With optB88-vdW, we obtain for monoclinic Ni2Fe (P2/m) a magnetic moment of 1.29 μB per atom. Experiment gives Ni2Fe (alloy, Fm-3m) a saturation moment per atom of 1.444 μB (2 K, SQUID).
Calculations on monoclinic IrRuNa4O6 (C2) with MS2 yield a magnetic moment of 0.25 μB per atom.
Calculations on a sheet of Ge2WCrTe6 (R3) (2 layers) with LDA yield a magnetic moment of 0.23 μB per atom.
Calculations on tetragonal SRO (I4/mcm) with PBEsol yield a magnetic moment of 0.32 μB per atom. As measured, SrRuO3 (orthorhombic perovskite, Pnma) has a saturation moment per atom of 0.32 μB (single crystal, magnetization).
With r²SCAN, we obtain for a slab model of the (10-10) surface of manganese antimonide (~10 Å thick) a magnetic moment of 1.77 μB per atom.
With rev-vdW-DF2, we obtain for a 2D form of rhombohedral Bi2MnS2Te2 (R3m) (2 ML) a magnetic moment of 0.71 μB per atom.
Calculations on NiCu (C2/m) with WC yield a magnetic moment of 0.13 μB per atom.
With RPBE, we obtain for the (10-10) surface of CdMn3Te4 (P-3m1) (11.0 Å film) (remark: not the ground state) a magnetic moment of 1.62 μB per atom.
With r²SCAN, we obtain for monoclinic Ni7Co2FeMn2 (Pm) a magnetic moment of 1.54 μB per atom.
Calculations on orthorhombic MnCs2H3F3 (Fmm2) with PBE yield a magnetic moment of 0.33 μB per atom.
Calculations on the (110) surface of inverse Heusler Mn2CoAl (F-43m) (8.0 Å film) with PBE+D2 (remark: doubtful) yield a magnetic moment of 0.96 μB per atom.
With PBEsol, we obtain for La2ScTiO6 (I4/m) a magnetic moment of 0.00 μB per atom.
Calculations on cubic iron monoaluminide(110) (Pm-3m) (8.0 Å thin film) with LDA yield a magnetic moment of 0.61 μB per atom.
With PBEsol, we obtain for the (100) surface of Mn2AlB2 MAB phase (Cmmm) (8.6 Å film) a magnetic moment of 0.54 μB per atom.
With vdW-DF, we obtain for L12 NiFe3(111) (6.0 Å thin film) a magnetic moment of 2.17 μB per atom.
Calculations on cubic iron(111) (Fm-3m) (9.8 Å thin film) with PBE (remark: doubtful) yield a magnetic moment of 0.36 μB per atom.